Simulation summary

| crystal | symmetry | case | method | remark | result | experimental value |
|---|---|---|---|---|---|---|
| Mg2SiO4 | P-3m1 | - | r2SCAN | - | lowest optical phonon at the zone centre (negative if imaginary) 154.3 cm⁻¹; mean lattice thermal conductivity at 300 K 9.188 W/(m K); lattice thermal conductivity across the c axis at 300 K 6.306 W/(m K); lattice thermal conductivity along the c axis at 300 K 14.95 W/(m K); mean lattice thermal conductivity at 300 K with a single isotope of each element 9.371 W/(m K) | Mg2SiO4 (forsterite, Pnma): thermal conductivity 3 W/(m K) (ceramic, approximate typical value), thermal conductivity 5.573 W/(m K), thermal conductivity 3.3 W/(m K) (ceramic) |
| BaCa₂As₂ | P3̄m1, no. 164 | in the unit cell of BaCa₂P₂ | EV93 | - | calculated band gap 1.75 eV | - |
| Ba2Cu3AgO4 | C2/m | +1% uniaxial strain along [010] | AM05 | - | calculated band gap 1.50 eV | - |
| strontium chromate | I4₁/amd, no. 141 | - | B3LYP | - | calculated band gap 4.01 eV | SrCrO4 (P21/c): band gap 2.44 eV (powder, UV-visible diffuse reflectance) |
| Li₂GeMoN₄ | I4̄, no. 82 | -1% (001) biaxial strain | PBEsol+DMFT | - | largest lasting moment of a d shell in the paramagnet 0.075 μB; largest instantaneous moment of a d shell 1.655 μB | - |
| SrMgZn₂Ge₂ | P3̄m1, no. 164 | - | r2SCAN | - | lowest optical phonon at the zone centre (negative if imaginary) 48.91 cm⁻¹ | - |
| LiCa2AgBr6 | R3 | - | LDA | - | calculated band gap 2.95 eV | - |
| TiSeTe | P3m1 | - | r2SCAN+rVV10 | - | calculated band gap 0.00 eV | - |
| Ga2NSb | Pmc21 | +1.2% uniaxial strain along [100] | HISS | - | calculated band gap 0.00 eV | - |
| L21 TaCo₂Al | - | -2.25% (001) biaxial strain | HSE06 | - | density of states within about 0.2 eV of the Fermi level 0.141 states/eV per atom; spin polarisation near the Fermi level 97.43 %; largest spin moment on one atom 1.346 μB; energy relative to the unstrained cell 15.13 meV/atom; mean in-plane stress, positive in tension -8.193 GPa | unstrained TaCo2Al (Fm-3m): ordered moment 0.75 μB (for Co) |
| Mg₄PAsI₂ | P2/m, no. 10 | - | PET-MAD-S 1.6+D3(BJ) (machine-learned potential) | - | volume 23.7 Å³ per atom | - |
| BaLiSi | P6₃/mmc, no. 194 | - | BLYP | - | volume 30.6 Å³ per atom | - |
| Sr₂AuNi₂ | Immm, no. 71 | - | r2SCAN | - | resistivity at 300 K 22.6 μΩ cm | - |
| CaZnGe | P4/nmm, no. 129 | - | PBEsol | - | energy of formation -0.53 eV per atom | - |
| Sr₂ZnGa₃ | Cm, no. 8 | - | PBEsol | - | longitudinal speed of sound in a polycrystal 4.129 km/s; transverse speed of sound in a polycrystal 2.518 km/s; elastic Debye temperature 292.6 K | - |
| Ti₃N₂ | R3m, no. 160 | - | AM05 | doubtful: it includes the strain energy of another functional's geometry | energy of formation -1.50 eV per atom | - |